Simulation summary

Task: estimate the HSE06 result for Au substituting for Zn in ordered CaMg₀.₅Zn₀.₅Bi₂ (space group No. 5) (1 in 4).
Answer: density of states within about 0.4 eV of the Fermi level 0.159 states/eV per atom

Q: What does LDA give for Ag₆ZrSnSe₈ (space group No. 38)?
A: The density of states within about 0.4 eV of the Fermi level is 0.593 states/eV per atom.

Q: What does r2SCAN give for Ca substituting for Zr in rock-salt zirconium(III) nitride (1 in 27)?
A: The density of states within about 0.4 eV of the Fermi level is 0.293 states/eV per atom.

Q: What does AM05 give for a neutral W vacancy (site 1 of 3) in ordered W₀.₇₅Mo₁.₂₅N (space group No. 25) (24-atom cell)?
A: The density of states within about 0.4 eV of the Fermi level is 0.555 states/eV per atom.

Q: What does PBEsol give for Fe₃Pt (space group No. 194)?
A: The density of states within about 0.4 eV of the Fermi level is 1.292 states/eV per atom, the spin polarisation near the Fermi level is -26.58 % and the largest spin moment on one atom is 2.620 μB.
As measured, Fe3Pt (Cu3Au type, Pm-3m) has an ordered moment of 2.7 μB (for Fe, 4.2 K, atomically ordered).

Task: estimate the LDA result for U₃As₄ (space group No. 220).
Answer: density of states within about 0.4 eV of the Fermi level 2.345 states/eV per atom, spin polarisation near the Fermi level 69.07 % and largest spin moment on one atom 1.672 μB
As measured, it has an ordered moment of 1.85 μB (single crystal, for U, 4 K, magnetisation along the [111] easy axis).

Q: What does HSE06 give for TiPd₂Au₄ (space group No. 12)?
A: The density of states within about 0.4 eV of the Fermi level is 0.371 states/eV per atom.

Task: estimate the mBEEF result for Cl substituting for S (next to 2 Ag and 2 As) in Ag₂AsS₃ (space group No. 8) (1 in 15).
Answer: density of states within about 0.4 eV of the Fermi level 0.006 states/eV per atom

Task: estimate the optB86b-vdW result for Cu₃AsS₄ (space group No. 215).
Answer: density of states within about 0.4 eV of the Fermi level 0.375 states/eV per atom

Q: What does HSE06 give for In substituting for Sc in B1 scandium monosulphide (1 in 27)?
A: The density of states within about 0.4 eV of the Fermi level is 0.358 states/eV per atom.

Q: What does HSE06 give for Y₄AuGaO (space group No. 11)?
A: The density of states within about 0.4 eV of the Fermi level is 0.220 states/eV per atom.

Task: estimate the HSE06 result for O substituting for C (site 2 of 8) in Hf₃Ta₄NbC₈ (space group No. 8) (1 in 24).
Answer: density of states within about 0.4 eV of the Fermi level 0.220 states/eV per atom

Q: What does PBEsol give for neutral C at an interstitial site in Zr₈NO₃ (space group No. 12) (36-atom cell)?
A: The density of states within about 0.4 eV of the Fermi level is 0.463 states/eV per atom.

Q: What does GAM give for MnPd10 (space group C2/m)?
A: The density of states within about 0.4 eV of the Fermi level is 1.257 states/eV per atom, the spin polarisation near the Fermi level is -16.04 % and the largest spin moment on one atom is 4.093 μB.

Task: estimate the SOGGA11 result for PdAl3 (space group Pnma).
Answer: density of states within about 0.4 eV of the Fermi level 0.261 states/eV per atom

Q: What does r2SCAN give for ordered Sn₀.₅Si₂.₅Ge₂C (space group No. 1)?
A: The density of states within about 0.4 eV of the Fermi level is 0.167 states/eV per atom.

Task: estimate the r2SCAN result for Sn substituting for Ga (next to 4 Co and 4 Fe) in FeCo3Ga4 (space group P4/mmm) (1 in 16) (remark: doubtful).
Answer: density of states within about 0.4 eV of the Fermi level 0.469 states/eV per atom, spin polarisation near the Fermi level -17.47 %, net spin moment of the cell 12.34 μB and largest spin moment on one atom 2.642 μB

Q: What does HSE06 give for Zr₄V₄RuNi₃ (space group No. 38)?
A: The density of states within about 0.4 eV of the Fermi level is 0.792 states/eV per atom.

Task: estimate the r2SCAN result for Ti₂RhPtCu₂Al₂ (space group No. 115).
Answer: density of states within about 0.4 eV of the Fermi level 0.528 states/eV per atom

Q: What does LAK give for MgNiH₃ (space group No. 221)?
A: The density of states within about 0.4 eV of the Fermi level is 0.123 states/eV per atom.

Q: What does optB88-vdW give for W3ReS2Se6 (space group Pm) (remark: doubtful: the cell's symmetry or starting geometry may have kept it from a lower structure)?
A: The density of states within about 0.4 eV of the Fermi level is 0.205 states/eV per atom.

Q: What does HSE06 give for Zr₃Ta₃Ir₂ (space group No. 155)?
A: The density of states within about 0.4 eV of the Fermi level is 0.555 states/eV per atom.

Q: What does LDA give for 1T-hafnium(IV) telluride?
A: The density of states within about 0.4 eV of the Fermi level is 0.280 states/eV per atom.

Q: What does BEEF-vdW give for Ni substituting for Pt in Sr₅Pt₂Sn (space group No. 69) (1 in 8)?
A: The density of states within about 0.4 eV of the Fermi level is 0.567 states/eV per atom.